PbSeO3 (P21/c): calculated and measured properties

Volume: calculated: DFT (r2SCAN) 16.06 Å³/atom | measured: 15.87 Å³/atom (diffraction)